Calculated properties

Task: estimate the MACE-MPA-0 (machine-learned potential) result for ZrPd₂Ga (space group P6₃/mmc).
Answer: volume 17 Å³ per atom

Q: What does PET-OMAD-S (machine-learned potential) give for SrAuZnGa₂ (space group I-4m2)?
A: The volume is 20 Å³ per atom.

Task: estimate the HISS result for ZnSnBi₂ (space group I-42d).
Answer: volume 34 Å³ per atom

Q: What does DFT-HSE06 give for Re₄S₄Te₃Se (space group R3m)?
A: The volume is 21 Å³ per atom.

Q: What does HISS+SOC give for Ga₅Al₂SbAs₆ (space group R3m) (+1% uniaxial deformation along [11-20])?
A: The volume is 23 Å³ per atom.

Q: What does HSE12s give for Cs₃AgTe (space group P6₃/m)?
A: The volume is 51 Å³ per atom.

Q: What does HSEsol give for V6SiAs (space group Pm-3)?
A: The volume is 12 Å³ per atom.

Task: estimate the DFT-r2SCAN result for BeCd2S3 (space group Cmc21).
Answer: volume 21 Å³ per atom

Task: estimate the DFT-PBEsol result for ZrSiC₂ (space group P3m1).
Answer: volume 13 Å³ per atom

Task: estimate the r²SCAN+D3(BJ) result for Hf₂ZrSSe₅ (space group Cm) ((001) plane strained biaxially by +1%).
Answer: volume 25 Å³ per atom

Q: What does DFT-PBEsol give for Fe5Ir (space group C2/m)?
A: The volume is 12 Å³ per atom.

Task: estimate the DFT (LDA) result for Ga₂AlInAs₃Sb (space group Cm).
Answer: volume 25 Å³ per atom

Q: What does DFT-PBEsol give for In2Ga4P3Sb3 (space group P3m1)?
A: The volume is 26 Å³ per atom.

Measurements on unstrained NaYO2 (C2/c) find a volume of 13.62 Å³/atom (diffraction).
Q: What does r²SCAN+SOC give for sodium yttrium oxide (NaYO₂) (space group P6₃/mmc) (-1% uniaxial deformation along [11-20])?
A: The volume is 14 Å³ per atom.

Task: estimate the DFT-PBEsol result for TiSi₄TaC₆ (space group P3m1).
Answer: volume 11 Å³ per atom

Task: estimate the optB86b-vdW result for TaW₃Mo₃Al (space group R3).
Answer: volume 16 Å³ per atom

As measured, MoAs2 (C2) has a volume of 16.77 Å³/atom (diffraction).
Task: estimate the DFT-HSE06 result for molybdenum diarsenide (MoAs₂) (space group P-6m2).
Answer: volume 19 Å³ per atom

In the lab, InSb (F-43m) shows a volume of 33.85 Å³/atom (diffraction).
Task: estimate the LAK result for zinc-blende InSb (space group F-43m).
Answer: volume 38 Å³ per atom

Q: What does r²SCAN+D4 give for TeSe₂ (space group C2/m) (+2% uniaxial deformation along [001])?
A: The volume is 28 Å³ per atom.

Measurements on unstrained Ba2CaWO6 (I4/m) find a volume of 14.76 Å³/atom (diffraction).
Q: What does DFT-PBEsol give for barium calcium tungstate (Ba₂CaWO₆) (space group C2/m) (+1% uniaxial deformation along [001])?
A: The volume is 15 Å³ per atom.

Q: What does DFT-PBEsol give for V₄CoAg (space group P4/mmm)?
A: The volume is 13 Å³ per atom.

Q: What does optPBE-vdW give for MgY₂Rh₂ (space group Immm) (at 1.5 gigapascals)?
A: The volume is 21 Å³ per atom.

Q: What does DFT-PBEsol give for SrOsRuO₆ (space group P312)?
A: The volume is 14 Å³ per atom.

Task: estimate the DFT-r2SCAN result for Sc₂NiZn (space group P4/mmm).
Answer: volume 17 Å³ per atom

Task: estimate the PET-OMAD-S+D3(BJ) (machine-learned potential) result for BeHgZnS₃ (space group P3m1).
Answer: volume 19 Å³ per atom

As measured, Cu3Se2 (P-421m) has a volume of 17.56 Å³/atom (diffraction).
Q: What does DFT-PBEsol give for Cu₃Se₂ (space group R32)?
A: The volume is 16 Å³ per atom.

Task: estimate the DFT-PBEsol result for Pd4Mg3In5 (space group P-43m).
Answer: volume 21 Å³ per atom

Task: estimate the DFT-PBEsol result for InAl₂Sb₃ (space group Imm2).
Answer: volume 31 Å³ per atom

As measured, Nb3B4 (Immm) has a volume of 10.97 Å³/atom (diffraction).
Q: What does SevenNet-l3i5 (machine-learned potential) give for Nb₃B₄ (space group Immm)?
A: The volume is 11 Å³ per atom.

Task: estimate the HISS+SOC result for InAl₃P₂SbAs (space group Amm2) (at 1.5 gigapascals).
Answer: volume 24 Å³ per atom

Q: What does DFT-r2SCAN give for MgBeSn₂P₂As₂ (space group P1)?
A: The volume is 24 Å³ per atom.

Task: estimate the SevenNet-l3i5 (machine-learned potential) result for BaCuAs₂ (space group Cmcm).
Answer: volume 24 Å³ per atom